{"formula": "InBN2", "sg": "P-4m2", "xc": "DFT-PBE", "volume [Å³/atom]": 10.2}
{"formula": "K2TaNbO6", "sg": "P4/mmm", "case": "+0.5% biaxial strain in the (110) plane", "xc": "DFT-PBEsol", "volume [Å³/atom]": 12.8}
{"formula": "indium monosulfide", "case": "2D slab, on the lattice of InSe", "xc": "HSE06@PBE", "ionization potential [eV]": 6.61}
{"formula": "Ge3SiO8", "sg": "P2/m", "case": "+0.8% biaxial strain in the (010) plane", "xc": "DFT-PBEsol", "lattice constant a [Å]": 4.409, "lattice constant b [Å]": 2.831, "lattice constant c [Å]": 8.841, "density [g/cm³]": 5.628, "mean distance to the nearest neighbour [Å]": 1.849, "shortest distance from O to its first shell of neighbours [Å]": 1.819}
{"formula": "WMoS4", "case": "sheet, -1% biaxial strain in its plane", "xc": "DFT-r2SCAN", "ionization potential [eV]": 5.97}
{"formula": "MoW2O9", "sg": "Cmmm", "xc": "PET-MAD-S 1.6 (machine-learned potential)", "remark": "without LO-TO splitting", "highest zone-center phonon [cm-1]": 925}
{"formula": "Ag3Cl2F", "sg": "I4/mmm", "xc": "SevenNet-0+D3(BJ) (machine-learned potential)", "volume [Å³/atom]": 19.2}
{"formula": "Ge2CO2", "case": "2D slab, +3% biaxial strain in its plane", "xc": "PBE+D3(BJ)", "electron affinity [eV]": 5.92}
{"formula": "Zr2HfSn3O9", "sg": "Cmmm", "xc": "DFT (LDA)", "electron effective mass [m_e]": 0.26}
{"formula": "Al2GaScO6", "sg": "Cm", "xc": "HSE06+D3(BJ)", "theoretical band gap [eV]": 5.68}
{"formula": "CdPbSeTe", "sg": "R3m", "case": "at 4.5 GPa", "xc": "DFT-PBEsol", "volume [Å³/atom]": 25.6}
{"formula": "TaGe", "sg": "P6_3/mmc", "xc": "DFT-PBE", "volume [Å³/atom]": 22.2}
{"formula": "selenium", "sg": "P3_121", "experimental value": "highest zone-centre phonon 233 cm⁻¹ (trigonal, vibrational spectroscopy)", "xc": "PBE+D3(BJ)", "remark": "without LO-TO splitting", "highest zone-center phonon [cm-1]": 203}
{"formula": "PtZrS4", "sg": "P2/m", "case": "+3% uniaxial strain along [010]", "xc": "DFT (LDA)", "remark": "doubtful: it includes the strain energy of another functional's geometry", "energy relative to the unstrained cell [meV/atom]": 11.87}
{"formula": "4H-silicon carbide", "case": "+1.5% biaxial strain in the (0001) plane", "experimental value": "unstrained SiC (3C, F-43m): smallest direct gap 6.0 eV (298 K)", "xc": "revPBE", "theoretical smallest direct gap [eV]": 3.337}
{"formula": "Ga6P5As", "sg": "C222", "xc": "PET-OMat-S (machine-learned potential)", "formation energy [eV/atom]": -0.40}
{"formula": "HfSSe", "case": "sheet", "xc": "HSEsol", "theoretical smallest direct gap [eV]": 2.314}
{"formula": "NbBiS2Se2", "case": "2D slab, +3% biaxial strain in its plane", "xc": "HSE06@PBE", "remark": "doubtful", "electron affinity [eV]": 4.56}
{"formula": "AlBN2", "sg": "P-4m2", "xc": "GW (G0W0@PBE)", "theoretical smallest direct gap [eV]": 4.458}
{"formula": "NiCo2S4", "sg": "Fd-3m", "xc": "DFT-PBE", "density of states within about 0.4 eV of the Fermi level [states/eV per atom]": 0.535}
{"formula": "γ-gallium selenide", "sg": "R3m", "case": "-0.75% biaxial strain in the (0001) plane", "experimental value": "unstrained GaSe (P63/mmc): volume 24.24 Å³/atom (diffraction)", "xc": "rVV10", "volume [Å³/atom]": 25.4}
{"formula": "Pt3SSe4Te", "sg": "Cm", "xc": "PBE+D3(BJ)", "density [g/cm³]": 9.288, "mean distance to the nearest neighbour [Å]": 2.477, "lattice constant a [Å]": 11.32, "lattice constant b [Å]": 3.548, "lattice constant c [Å]": 10.66, "β of the conventional cell [°]": 117.6}
{"formula": "Os2RbSe6", "sg": "Fd-3m", "xc": "DFT-PBEsol", "volume [Å³/atom]": 26.7}
{"formula": "CdZnTe2", "sg": "P3m1", "xc": "PBEsol+U", "volume [Å³/atom]": 30.7}